Calculated properties

[MACE-MPA-0 (machine-learned potential)] ScV4Ru5 [P4/mmm], (110) surface, 6.4 Å film: γ_surf = 2.0 J m-2
[HISS] PtMn3S8 [R-3m]: calculated band gap = 0.3 eV
[PBEsol] TiZr2SiO8 [Pm]: electron effective mass m* = 4.05 mₑ
[HSE06] Ni2PtF8, (001) film, about 8 Å thick (on the ordered crystal's own axes), with H for the outermost F: calculated band gap = 4.7 eV
[LDA] SrMg9Y2 [R-3m], neutral Sr vacancy, 48-atom cell: near-Fermi-level density of states (DOS, window half-width ≈ 0.4 eV) = 0.876 states/eV per atom
[r2SCAN] VZrN2 [I41/amd], Fe incorporated on the vanadium sublattice, 1 in every 8 substituted (remark: not the ground state): near-Fermi-level density of states (DOS, window half-width ≈ 0.4 eV) = 0.484 states/eV per atom, spin polarisation of the electronic states near the Fermi level = 50.10 %, total spin moment per cell = 18.96 μ_B, maximum site-projected spin moment = 3.408 μ_B
[PBEsol] Pt2Ni3Al5 [P4/mmm], neutral Pt-on-Al antisite (site 3 of 3), 40-atom cell: near-Fermi-level density of states (DOS, window half-width ≈ 0.4 eV) = 0.441 states/eV per atom
[HISS+SOC] SnFrAs (10-10) surface [P63mc], 14.6 Å thick layer (remark: doubtful: it includes the strain energy of another functional's geometry): γ_surf = 0.4 J m-2
[HSE06] ZnAuZr2 (110) surface [P4/mmm], 8.7 Å thick layer: near-Fermi-level density of states (DOS, window half-width ≈ 0.2 eV) = 0.873 states/eV per atom
[PBEsol] Mo3S5Te, isolated sheet (remark: doubtful): electron affinity = 3.7 eV
[r2SCAN] Sn8Ru [P-62m]: near-Fermi-level density of states (DOS, window half-width ≈ 0.4 eV) = 0.532 states/eV per atom, elastic stiffness constant C11 = 53.01 GPa, elastic stiffness constant C12 = 60.33 GPa, elastic stiffness constant C13 = 46.34 GPa, elastic stiffness constant C33 = 78.42 GPa, elastic stiffness constant C44 = 12.02 GPa
[PET-OMAD-S (machine-learned potential)] Ta4Mo [I4/mmm]: atomic volume = 17 Å³ per atom
[HSE06] TlLi3 [Fm-3m], neutral Li vacancy (next to 4 Li and 4 Tl), periodic cell with 32 atoms: near-Fermi-level density of states (DOS, window half-width ≈ 0.4 eV) = 0.341 states/eV per atom
[AM05] InLaMg2Si [I4mm]: near-Fermi-level density of states (DOS, window half-width ≈ 0.2 eV) = 0.549 states/eV per atom
[LDA] HfV8Mo2W [P3m1] (remark: doubtful: it includes the strain energy of another functional's geometry): mixing energy relative to HfV8W3 and HfV8Mo3 in the P3m1 structure = -0.831 meV atom⁻¹
[HSE06] Mo5Ti5Ge3Si3 [Cm], Mn incorporated on the Ti sublattice (next to 2 Ge, 2 Mo, 3 Si and 4 Ti), 1 in every 10 substituted: substitution energy E_sub = 1.6 eV
[PBEsol] ordered Zr0.75Ti0.25O2 (100) surface [Cmmm], 10.1 Å thick layer: electron affinity = 4.8 eV
[r2SCAN] Ga2Ir2La [I4/mmm], Sn incorporated on the Ga sublattice, 1 in every 10 substituted: substitution energy E_sub = 0.6 eV
[r2SCAN] GaAl3SbAs3 [R3m]: longitudinal wave speed c_L in a polycrystal = 5.429 km/s, aggregate shear-wave velocity V_S = 3.137 km/s, Debye temperature (elastic) = 357.4 K
[r2SCAN] V3W2Mo3 [Immm], (100) surface, 6.1 Å film: near-Fermi-level density of states (DOS, window half-width ≈ 0.2 eV) = 0.917 states/eV per atom
[HISS] Ba2PtGa [R3m], (11-20) surface, 9.0 Å film: work function = 2.6 eV
[BLYP] Cu2LiSbSe4 [I-42m], Sn incorporated on the Sb sublattice, 1 in every 4 substituted (remark: doubtful: it includes the strain energy of another functional's geometry): substitution energy E_sub = -0.7 eV
[HSE06] YLa2Mg (100) surface [C2/m], 7.8 Å thick layer (remark: doubtful: it includes the strain energy of another functional's geometry): γ_surf = 0.8 J m-2
[GW (G₀W₀@HSE06)] SnCoNa2O4 [P2/m]: calculated largest gap near E_F = 3.464 eV, calculated gap between the highest occupied and lowest unoccupied levels = 3.464 eV
[HSE06] Ta2ZrHfSe8 [Cm]: near-Fermi-level density of states (DOS, window half-width ≈ 0.4 eV) = 0.319 states/eV per atom
[PBEsol+D3(BJ)] BiGaSr (110) surface [Pnma], 8.4 Å thick layer (remark: doubtful: it includes the strain energy of another functional's geometry): γ_surf = 0.8 J m-2
[LDA] MoW2Ta2 (10-11) surface [R-3m], 11.3 Å thick layer (remark: doubtful: it includes the strain energy of another functional's geometry): γ_surf = 3.9 J m-2
[optB88-vdW] palladium(III) oxide (Pd2O3) [Cmmm], neutral C interstitial defect, periodic cell with 30 atoms: near-Fermi-level density of states (DOS, window half-width ≈ 0.4 eV) = 0.428 states/eV per atom
[HSE06+D3(BJ)] InBi3Se6 [Cm], Ti incorporated on the Bi sublattice (site 2 of 3), 1 in every 9 substituted (remark: doubtful): calculated largest gap near E_F = 0.896 eV [measured: Bi1.5In0.5Se3 (alloy, R-3m): band gap = 0.6 eV (film, optical)]
[PBEsol] Mo4Nb3 [R3m]: near-Fermi-level density of states (DOS, window half-width ≈ 0.4 eV) = 0.561 states/eV per atom
[r2SCAN] Co3Ta [I4/mmm], Mo incorporated on the Ta sublattice, Mo doping level: 12.5%: near-Fermi-level density of states (DOS, window half-width ≈ 0.4 eV) = 0.877 states/eV per atom, spin polarisation of the electronic states near the Fermi level = -61.15 %, total spin moment per cell = 22.58 μ_B, maximum site-projected spin moment = 1.332 μ_B
[PBEsol] La2Mg6Ge3 [P-62m]: lowest zone-center optical phonon frequency (negative if imaginary) = 80.79 1/cm